LiIn3 (space group I4/mmm, tetragonal) by r2SCAN => formation energy per atom -0.19 eV/atom
Zn2ScGaO5 (space group R3m) by HSE06 => calculated minimum direct band gap 3.86 eV, ρ_calc 5.25 g/cm^3, energy above the lowest-energy combination of other phases 28 meV atom⁻¹
ScAuGe (space group F-43m, cubic) by r2SCAN => total magnetic moment per atom 0.00 μB per atom
Sr2CdAl3 (space group R-3m) by r2SCAN => solar-weighted absorptance of a planar surface 33 %, LSPR quality factor −ε′/ε″ (λ = 555 nm) 0.38, reflectance at 555 nm 56 %, T_vis (daylight, 10 nm thick film) 31 %, absolute reflectance anisotropy between polarizations at 555 nm 2 points, second-largest principal plasma energy ħω_p as a fraction of the largest 1
α-palladous chloride, temperature: 600, doping: 21 by r2SCAN => two-signed S(600 K) 0 μV/K
Dy5S6 (space group C2/m, monoclinic) by r2SCAN => width of the transparency window above the lowest plasmon 1.09 eV, width of the spectral range with hyperbolic behavior 0.00 eV, C* value in CIELAB colour space 58, color coordinate L* 54, a* (redness/greenness) 41, b* (yellowness/blueness) 41
NaGeNSe (space group Pca2_1, orthorhombic) by r2SCAN+rVV10 with independent particles and HSE06's gap => independent-particle electronic dielectric constant 4.75, polarization-dependent absorption edge shift 0.52 eV, theoretical maximum solar cell efficiency for a film 500 nm thick 8.6 %, linear absorption coefficient at a wavelength of 589 nm 0.00 per μm
LiHgI (space group Cmcm, orthorhombic) by r2SCAN+rVV10 => formation energy per atom -0.85 eV/atom
KIrO3 (space group Pm-3m, cubic) by r2SCAN, for the best-conducting or the mean polarisation => lowest plasmon energy for the most conductive or the average polarisation 1.56 eV
Rb2PtSe2 (space group Immm, orthorhombic), temperature: 300, bands: hse06, carriers: holes, doping: 19 by AMSET (r2SCAN's bands fitted to HSE06's, with spin-orbit coupling) => p-type power factor anisotropy at 300 K (AMSET, best-axis peak over worst-axis value at the same doping) 47.6
LiAlTiO4 (space group P4122) by r2SCAN => calculated EP at the smallest direct gap 0.05 eV
Ti3InN (space group Pm-3m, cubic) by r2SCAN => ρ_calc 6.13 g/cm^3, energy above the lowest-energy combination of other phases 28 meV atom⁻¹, cohesion energy 5.22 eV/atom, DOS(EF) 0.43 per eV per atom [lab value: density = 6.15 g/cm³ (cubic, X-ray density)]
NaBaIrH6 (space group F-43m, cubic) by r2SCAN => clamped-ion dielectric permittivity ε(∞) 3.47, lowest optical phonon frequency ω_opt(Γ) 102 cm⁻¹, maximum phonon frequency ω_max at Γ (with NAC) 2039 cm⁻¹, mean polar phonon frequency 107 cm⁻¹
trisodium orthoborate (space group Imm2, orthorhombic) by PBEsol, of the electrons alone, at long wavelengths => refractive index (RI) 1.573, birefringence δ 0.099
wurtzite BP (space group P63mc) by r2SCAN => V/N 11.7 Å³ per atom [lab value: BP (F-43m): volume = 11.77 Å³/atom (diffraction)]
SbPS4 (space group P-1) by r2SCAN+D4 => total magnetic moment per atom 0.00 μB per atom